Simulation summary

Formula & Symmetry & System & Method & Result & observed \\
\hline
AlZrGeN & P-6m2 & at 1.5 GPa & rev-vdW-DF2 & cell parameter a 3.319 Å; lattice parameter c 15.48 Å; crystallographic density D_x 4.607 g/cc; ⟨d_NN⟩ 2.435 Å; average distance from the Zr site to its 3 nearest neighbors 2.053 Å & - \\
orthorhombic Ag₃In₃SnSb & #25 & [010] axis strained uniaxially by +1.2% & PBEsol & cell parameter a 4.376 Å; unit cell dimension b 6.040 Å; lattice parameter c 6.985 Å; crystallographic density D_x 8.170 g/cc; ⟨d_NN⟩ 2.896 Å; shortest Ag nearest-neighbour distance 2.823 Å & - \\
hexagonal CuAl & #187 & [0001] axis strained uniaxially by -2.25% & PBE & cell parameter a 2.813 Å; lattice parameter c 3.977 Å; crystallographic density D_x 5.514 g/cc; ⟨d_NN⟩ 2.567 Å; shortest Al nearest-neighbour distance 2.567 Å; maximum first-shell Al–neighbour separation r_max 2.813 Å & unstrained CuAl (η, C2/m): density = 5.31 g/cm³ \\
tetragonal Mg₂CdPI₂Cl & #123 & - & PBE & cell parameter a 5.681 Å; lattice parameter c 5.850 Å; crystallographic density D_x 4.233 g/cc; ⟨d_NN⟩ 2.840 Å; shortest Cl nearest-neighbour distance 2.840 Å; maximum first-shell Cl–neighbour separation r_max 2.840 Å & - \\
rhombohedral WTiC₂ & #166 & - & LDA & cell parameter a 3.029 Å; lattice parameter c 14.92 Å; crystallographic density D_x 10.75 g/cc; ⟨d_NN⟩ 2.142 Å & - \\
LiAu3 & Pm-3m & - & PBE & cell parameter a 4.077 Å; crystallographic density D_x 14.65 g/cc; ⟨d_NN⟩ 2.883 Å & a = 3.973 Å (diffraction) \\
rhombohedral ordered In₀.₅Ga₀.₅As₀.₅Sb₀.₅ & #160 & under biaxial strain of +2% in the (0001) plane & LDA & cell parameter a 4.354 Å; lattice parameter c 20.90 Å; crystallographic density D_x 5.534 g/cc; ⟨d_NN⟩ 2.607 Å; shortest In nearest-neighbour distance 2.610 Å; maximum first-shell In–neighbour separation r_max 2.736 Å & - \\
monoclinic Nb₂O₂F₃ & #15 & under biaxial strain of +2% in the (001) plane & PBEsol & cell parameter a 13.19 Å; unit cell dimension b 5.263 Å; lattice parameter c 5.619 Å; crystallographic density D_x 5.001 g/cc; ⟨d_NN⟩ 2.019 Å; shortest F nearest-neighbour distance 2.076 Å & Nb2O2F3 (C2/c): b = 5.161 Å (X-ray diffraction, on the paper's own axes) \\
In3GaTeSe3 & P3m1 & -1.2% uniaxial strain along [1-100] & PBE+D3(BJ) & cell parameter a 4.010 Å; lattice parameter c 16.67 Å; crystallographic density D_x 5.529 g/cc; ⟨d_NN⟩ 2.642 Å; shortest In nearest-neighbour distance 2.618 Å; maximum first-shell In–neighbour separation r_max 2.798 Å & - \\
wurtzite indium(III) nitride & - & - & PBEsol & cell parameter a 3.537 Å; lattice parameter c 5.714 Å; crystallographic density D_x 6.911 g/cc; ⟨d_NN⟩ 2.156 Å & a = 3.533, c = 5.693 Å (hexagonal), density = 6810 kg/m³ (wurtzite, 300 K) \\
NiFe & P4mm & - & PBE & cell parameter a 2.505 Å; lattice parameter c 14.42 Å; crystallographic density D_x 8.411 g/cc; ⟨d_NN⟩ 2.505 Å; d_min(Ni–any atom) 2.505 Å & NiFe (tetrataenite, P4/mmm): density = 8.275 g/cm³ (calculated from cell) \\
tetragonal ordered W₀.₈₇₅Mo₀.₁₂₅ & #115 & [001] axis strained uniaxially by +0.8% & PBE & cell parameter a 5.076 Å; lattice parameter c 5.105 Å; crystallographic density D_x 17.45 g/cc; ⟨d_NN⟩ 2.616 Å; shortest W nearest-neighbour distance 2.538 Å; maximum first-shell W–neighbour separation r_max 3.128 Å & - \\
orthorhombic CoPd & #25 & non-spin-polarized & PBEsol & cell parameter a 2.616 Å; unit cell dimension b 4.242 Å; lattice parameter c 8.925 Å; crystallographic density D_x 11.09 g/cc; ⟨d_NN⟩ 2.505 Å & - \\
Sc2ZnO4 & R3m & - & PBEsol & cell parameter a 3.366 Å; lattice parameter c 26.02 Å; crystallographic density D_x 4.277 g/cc; ⟨d_NN⟩ 2.011 Å & - \\
β-Sn & I41/amd & - & r2SCAN & cell parameter a 5.876 Å; lattice parameter c 3.196 Å; crystallographic density D_x 7.145 g/cc; ⟨d_NN⟩ 3.045 Å & a = 5.831 Å (β tetragonal), density = 7290 kg/m³ (β (white), 293 K) \\
orthorhombic BaZrNi₈Sn₂ & #65 & - & PBE & cell parameter a 5.110 Å; unit cell dimension b 8.957 Å; lattice parameter c 8.316 Å; crystallographic density D_x 8.162 g/cc; ⟨d_NN⟩ 2.548 Å; shortest Zr nearest-neighbour distance 2.755 Å & - \\
K2S3 & Cmc21 & +3% biaxial strain in the (001) plane & PBEsol & cell parameter a 7.379 Å; unit cell dimension b 10.30 Å; lattice parameter c 7.148 Å; crystallographic density D_x 2.132 g/cc; ⟨d_NN⟩ 2.517 Å; shortest K nearest-neighbour distance 3.137 Å & K2S3 (Cmc21): a = 7.309, b = 9.914, c = 7.473 Å (diffraction, on the paper's own axes); unstrained K2S3 (Cmc21): density = 2.14 g/cm³ \\
CuPt-ordered Ga₀.₅Al₀.₅As & #160 & - & LDA & cell parameter a 3.985 Å; lattice parameter c 19.51 Å; crystallographic density D_x 4.577 g/cc; ⟨d_NN⟩ 2.439 Å; shortest Ga nearest-neighbour distance 2.442 Å; maximum first-shell Ga–neighbour separation r_max 2.443 Å & - \\
monoclinic ordered Mg₀.₅Zn₀.₅Se & #8 & under biaxial strain of -0.8% in the (100) plane & r2SCAN & cell parameter a 7.172 Å; unit cell dimension b 12.22 Å; lattice parameter c 6.641 Å; crystallographic density D_x 4.239 g/cc; ⟨d_NN⟩ 2.476 Å; shortest Zn nearest-neighbour distance 2.440 Å & - \\
orthorhombic ordered Si₀.₅Ge₀.₅ & #62 & [010] axis strained uniaxially by +1% & PBE & cell parameter a 6.520 Å; unit cell dimension b 3.988 Å; lattice parameter c 6.828 Å; crystallographic density D_x 3.768 g/cc; ⟨d_NN⟩ 2.409 Å; shortest Si nearest-neighbour distance 2.392 Å & - \\
EuPt2CP & Cmcm & - & PBE+U & cell parameter a 4.117 Å; unit cell dimension b 11.59 Å; lattice parameter c 7.121 Å & - \\
orthorhombic Si₂GeO₆ & #21 & under biaxial strain of -1% in the (001) plane & r2SCAN & cell parameter a 5.068 Å; unit cell dimension b 8.934 Å; lattice parameter c 5.727 Å; crystallographic density D_x 2.879 g/cc; ⟨d_NN⟩ 1.620 Å; shortest Ge nearest-neighbour distance 1.725 Å & - \\
trigonal ordered Hf₀.₅Ti₀.₅S₂ & #164 & - & PBE+D3(BJ) & cell parameter a 3.496 Å; lattice parameter c 11.29 Å; crystallographic density D_x 4.928 g/cc; ⟨d_NN⟩ 2.479 Å & - \\
trigonal ordered Sc₀.₂₅Ga₀.₂₅Al₀.₅N & #156 & under biaxial strain of -1.5% in the (0001) plane & PBEsol & cell parameter a 3.166 Å; lattice parameter c 10.48 Å; crystallographic density D_x 4.100 g/cc; ⟨d_NN⟩ 1.917 Å; shortest Ga nearest-neighbour distance 1.938 Å; maximum first-shell Ga–neighbour separation r_max 1.965 Å & - \\
monoclinic ordered Zr₀.₄Ti₀.₆N & #12 & under biaxial strain of -1.5% in the (001) plane & PBE & cell parameter a 10.18 Å; unit cell dimension b 3.061 Å; lattice parameter c 7.682 Å; crystallographic density D_x 6.290 g/cc; ⟨d_NN⟩ 2.133 Å; shortest Ti nearest-neighbour distance 2.093 Å & - \\
infinite-layer CaCuO₂ & - & under biaxial strain of +1.2% in the (001) plane & LDA & cell parameter a 3.831 Å; lattice parameter c 3.083 Å; crystallographic density D_x 4.977 g/cc; ⟨d_NN⟩ 2.051 Å; shortest Ca nearest-neighbour distance 2.459 Å; maximum first-shell Ca–neighbour separation r_max 2.459 Å & unstrained CaCuO2 (tetragonal, P4/mmm): a = 3.85, c = 3.16 Å \\
Cu3Au-type MnNi₃ & - & - & PBEsol & cell parameter a 3.505 Å; crystallographic density D_x 8.912 g/cc; ⟨d_NN⟩ 2.478 Å & a = 3.59 Å (295 K) \\
trigonal ZnPb₂SnO₅ & #156 & under biaxial strain of +1.6% in the (0001) plane & rev-vdW-DF2 & cell parameter a 3.405 Å; lattice parameter c 14.52 Å; crystallographic density D_x 7.731 g/cc; ⟨d_NN⟩ 2.174 Å; shortest Sn nearest-neighbour distance 2.150 Å; maximum first-shell Sn–neighbour separation r_max 2.214 Å & - \\
tetragonal Sn₂MgO₃ & #129 & under biaxial strain of -0.75% in the (001) plane & rev-vdW-DF2 & cell parameter a 3.886 Å; lattice parameter c 13.89 Å; crystallographic density D_x 4.903 g/cc; ⟨d_NN⟩ 2.156 Å; shortest Mg nearest-neighbour distance 1.954 Å; maximum first-shell Mg–neighbour separation r_max 1.954 Å & - \\
Sr2BiNbO6 & P4/mmm & at 10 GPa & PBE & cell parameter a 4.176 Å; lattice parameter c 8.293 Å; crystallographic density D_x 6.579 g/cc; ⟨d_NN⟩ 2.196 Å; shortest Sr nearest-neighbour distance 2.907 Å; maximum first-shell Sr–neighbour separation r_max 2.978 Å & - \\
Cs2Pt3S2Se2 & Fmm2 & +2% biaxial strain in the (001) plane & PBEsol & cell parameter a 6.639 Å; unit cell dimension b 11.32 Å; lattice parameter c 13.40 Å; crystallographic density D_x 7.078 g/cc; ⟨d_NN⟩ 2.687 Å; shortest Pt nearest-neighbour distance 2.357 Å & - \\
cubic Ti₆Ni₇Ga₁₆ & #225 & - & PBE & cell parameter a 11.88 Å & - \\